GGA-PBE gives NiPt (C2/m) a density of states N(E) averaged over approximately EF ± 0.2 eV of 1.465 states/eV per atom, a spin polarization ratio near the Fermi energy of -60.86 % and a highest spin moment of any atom of 0.793 μB. In experiments on Ni0.5Pt0.5 (alloy, Fm-3m), the ordered moment is 0.28 μB (for Ni, magnetic diffuse neutron scattering).

PET-OMAD-S (machine-learned potential) predicts that ZrW2TiC4 (C2/m) has a bulk modulus K of 284 GPa.

GGA-PBEsol gives the neutral Hg_Zn defect in HgZnSe2 (R3m) (28-site supercell, all Δμ = 0 relative to the elemental phases) a ΔEf of 0.78 eV.

GGA-PBE predicts that GaAl4P5(1 0 0) surface (I-4m2) (film thickness 3.9 Å) has a specific surface energy of 0.68 J/m^2.

GGA-PBE predicts that SnGe4C(11-20) surface (P3m1) (film thickness 7.7 Å) has a specific surface energy of 0.40 J/m^2.

MACE-MPA-0+D3(BJ) (machine-learned potential) predicts that the neutral Li_i defect in KNaBr2F8 (I422) (24-site supercell, all Δμ = 0 relative to the elemental phases) has a ΔEf of -3.10 eV.

PBE+D3(BJ) predicts that a two-dimensional (2D) nanosheet of Sn3S2Se4 (C2/m) (1 ML) has a cleavage energy Ecl of 0.34 J/m^2.

DFT-LDA predicts that Co2GeSi(0 0 1) surface (P2_1) (film thickness 17.8 Å) has a specific surface energy of 2.38 J/m^2.

GGA-PBEsol predicts that Y2ScInN4 (C2/m) has an E_f of -1.39 eV atom⁻¹.

PET-OMat-S (machine-learned potential) gives Cu4Zn (I4/m) a volume per atom of 12.2 A^3/atom.

PET-MAD-S 1.6 (machine-learned potential) predicts that SrCaF4 (R-3m) has a volume per atom of 14.9 A^3/atom.

GGA-PBEsol gives HfMoN2 (P-6m2) a lattice constant a of 3.605 angstrom and a length of lattice vector c of 4.385 angstrom.